DFT results

GeBi2Sb2S7 [P3m1]; LDA; electron effective mass: 0.20 m_e
In3AlP2Sb2 [R3m], uniaxial strain ε = -0.5% along [11-20]; PBEsol; energy relative to the unstrained cell: 0.085 meV/atom; uniaxial stress, positive in tension: -0.253 GPa
bcc Fe; SevenNet-0 (machine-learned potential); volume: 11.5 Å³/atom [measured: volume 11.70 Å³/atom (8 K, diffraction)]
anatase-type ZrO2, -1% (001) biaxial strain; PBE; theoretical smallest direct gap: 4.046 eV [measured: unstrained ZrO2 (monoclinic, P21/c): smallest direct gap 5.3 eV (electron energy loss spectroscopy)]
WRe2SnTe8 [Pm], at 6 GPa; PBE+D3(BJ); volume: 22.9 Å³/atom
Hg2ClI [I4mm]; r2SCAN; theoretical band gap: 2.21 eV
MgCo2O3 [P3m1]; BLYP; magnetic moment: 1.00 μB/atom
HfTi2NiSi4 [Pm], at 5 GPa; PBEsol; density of states at the Fermi level: 0.591 states/eV per atom
VSe [Cmcm], at 8 GPa; PBEsol; longest distance from V to its first shell of neighbours: 2.504 Å; change in volume: -7.621 %
Ti3ZrO8 [P-4m2]; GW (G0W0 from PBE); theoretical smallest direct gap: 3.780 eV
Mg2ZnO3 [C2/m]; rigid-ion Morse (force field); volume: 9.4 Å³/atom
HfSSe, 2D sheet, strained +2.25% along both in-plane axes; PBE; theoretical band gap: 1.10 eV
Bi3SbTe6, 2D sheet; r2SCAN; ionization potential: 5.37 eV
TiTa3Mo4 [Cmm2], (010)-plane biaxial strain: +1%, cell clamped out of plane; r2SCAN; density of states within about 0.2 eV of the Fermi level: 0.920 states/eV per atom; energy relative to the unstrained cell: 4.768 meV/atom; mean in-plane stress, positive in tension: 4.726 GPa
InGaAlSb3 [Imm2], -2% biaxial strain in the (100) plane; PBE; energy relative to the unstrained cell: 7.440 meV/atom; mean in-plane stress, positive in tension: -1.875 GPa
Ti5CN4 [I4/m], +1.6% (001) biaxial strain; PBEsol; theoretical band gap: 0.00 eV
In2AsSb [P3m1], on the lattice of In2PSb; PBE; elastic constant C44: 17.18 GPa
wurtzite GaN; PBE; volume: 11.8 Å³/atom [measured: volume 11.52 Å³/atom (diffraction)]
PtAg3 [Pm-3m], +0.75% (001) biaxial strain; SevenNet-l3i5 (machine-learned potential); volume: 17.3 Å³/atom
HgPbSSe [P3m1]; LDA; theoretical smallest direct gap: 0.403 eV
ScAgSTe [Pmm2]; PET-OMat-S+D3(BJ) (machine-learned potential); formation energy: -0.96 eV/atom
CuAu-type NbIr; MACE-MPA-0 (machine-learned potential); volume: 16.2 Å³/atom [measured: volume 15.66 Å³/atom (diffraction)]
Mn3Fe3Si2 [P-6m2]; PBEsol; magnetic moment: 0.99 μB/atom
MnCoP [Pnma], -0.75% (001) biaxial strain; PBE; volume: 11.2 Å³/atom [measured: unstrained MnCoP (Pnma): volume 11.64 Å³/atom (diffraction)]